First-principles data

At the RPBE level, half-Heusler TiCoSb (F-43m) shows an enthalpy of formation of -0.62 eV atom⁻¹. According to PBEsol, tetragonal FeSb<sub>2</sub>O<sub>4</sub> (No. 135) (remark: the same as without the splitting, since it is a metal in PBEsol) has a maximum Gamma-point phonon wavenumber with the LO-TO correction of 659 cm-1. Experiment gives Na2B8O13 (P21/c) a formation enthalpy of -5902.8 kJ/mol (298 K). According to r2SCANh, Na2B8O13 (P21/c) has an enthalpy of formation of -2.59 eV atom⁻¹. Measurements on ZrPd (Cm) find a formation enthalpy of -122.6 kJ/mol (high-temperature mixing calorimetry at 1400 K). According to PBEsol, ZrPd (Cmcm) has an enthalpy of formation of -0.67 eV atom⁻¹. As measured, InF3 (R-3c) has a band gap of 8.2 eV. At the G0W0 from r2SCAN level, rhombohedral InF<sub>3</sub> (No. 167) (on the r2SCAN structure) shows a theoretical direct band gap of 8.59 eV. Measurements on Sb (R-3m) find a = 4.308 Å (grey, rhombohedral). At the AM05 level, A7 Sb shows a lattice constant a of 4.326 Å and a cell parameter along the c axis of 11.132 Å. At the revTPSS level, orthorhombic BaZnF<sub>4</sub> (No. 36) shows a compression modulus of 57 GPa. In experiments on SrFe12O19 (P63/mmc), a = 5.884, c = 23.063 Å (M-type hexagonal). According to r2SCAN, hexagonal SrFe<sub>12</sub>O<sub>19</sub> (No. 194) has a lattice constant a of 5.860 Å and a cell parameter along the c axis of 22.975 Å. Experiment gives Nb5Ga3 (I4/mcm) a volume of 16.78 Å³/atom (diffraction). At the BLYP level, tetragonal Nb<sub>5</sub>Ga<sub>3</sub> (No. 140) shows an atomic volume of 17.7 A^3/atom. Experimentally, Cs2AgInCl6 (Fm-3m) has a = 10.47 Å (cubic double perovskite (elpasolite), 300 K, powder XRD). At the r2SCAN level, cubic caesium silver indium chloride shows a lattice constant a of 10.528 Å. According to AM05, Ba2B10O17 (P-1) (remark: it relaxed far from the starting structure) has a lattice constant a of 6.763 Å, a unit-cell edge length b of 10.063 Å, a cell parameter along the c axis of 10.229 Å, a unit-cell parameter α of 75.12 degrees, a β of 82.50 degrees and a γ of 72.22 degrees. In experiments on Ni2TiSn (Fm-3m), a = 6.089 Å (AlCu2Mn type, powder). According to PBE, full-Heusler Ni<sub>2</sub>TiSn has a lattice constant a of 6.124 Å. At the PBE level, cubic CeN (No. 225) shows a net spin moment of 0.18 μB per atom. At the PBEsol level, orthorhombic LiFePO<sub>4</sub> (No. 62) shows an electronic contribution to the dielectric constant of 4.44. Experimentally, As (R-3m) has a Young's modulus of 75.8 GPa, a C11 of 130 GPa (trigonal, single crystal, 298 K), a C12 of 19.7 GPa (α-As) and a C13 of 64.3 GPa (trigonal, single crystal, 298 K). At the r2SCAN+rVV10 level, gray As (R-3m) shows a G<sub>iso</sub> of 28.7 GPa, an E<sub>iso</sub> of 70.5 GPa, a polycrystalline Poisson's ratio ν of 0.229, an elastic stiffness c11 of 139 GPa, an elastic stiffness c12 of 48.2 GPa and an elastic stiffness c13 of 31.6 GPa. Measurements on Ti2Ga (P63/mmc) find a = 4.514 Å (B8_2 (Ni2In type)). At the PBE level, Ti2Ga (P63/mmc) shows a lattice constant a of 4.531 Å and a cell parameter along the c axis of 5.466 Å. In the lab, Mg2Si (Fm-3m) shows a smallest direct gap of 2.1 eV (fluorite, Γ15 to Γ1 transition, from optical spectra). At the G0W0 from PBE level, antifluorite Mg<sub>2</sub>Si (on the r2SCAN structure) shows a theoretical direct band gap of 2.42 eV. In experiments on TmAu3 (Pmmn), a = 5.068, b = 6.03, c = 4.93 Å (diffraction, on the paper's own axes). According to optB88-vdW, orthorhombic TmAu<sub>3</sub> (No. 59) has a lattice constant a of 5.005 Å, a unit-cell edge length b of 6.129 Å and a cell parameter along the c axis of 5.113 Å. Experimentally, RbSn2Br5 (I4/mcm) has an optical gap of 3.2 eV (powder, optical spectroscopy). At the r2SCAN+rVV10 with independent particles and HSE06's gap, where absorption reaches 1 per μm level, RbSn2Br5 (I4/mcm) (on the r2SCAN+rVV10 structure) (remark: by direct transitions alone, 0.24 eV above the indirect gap) shows a theoretical optical energy gap of 3.26 eV. At the B3LYP level, double perovskite Ba<sub>2</sub>YbTaO<sub>6</sub> (remark: of the electrons alone, at long wavelengths) shows a n of 2.02 and a birefringence of 0.000. According to G0W0 from r2SCAN, plus r2SCAN's shift by spin-orbit coupling, marcasite-type RuP<sub>2</sub> (on the r2SCAN structure) has a theoretical direct band gap of 1.37 eV. When CuI (F-43m) is measured, the formation enthalpy is -67.8 kJ/mol (marshite, 298 K). According to rVV10, marshite (CuI) has an enthalpy of formation of -0.12 eV atom⁻¹. Measurements on PbS (Fm-3m) find a zone-centre LO phonon of 214 cm⁻¹. At the r2SCANh level, galena (PbS) shows a maximum Gamma-point phonon wavenumber with the LO-TO correction of 229 cm-1 and a LO phonon frequency at Γ of 229 cm-1. According to r2SCAN, natisite-type Li<sub>2</sub>TiGeO<sub>5</sub> (on the r2SCAN+rVV10 structure) (remark: of the electrons alone, at long wavelengths) has a n of 1.88 and a birefringence of 0.0767.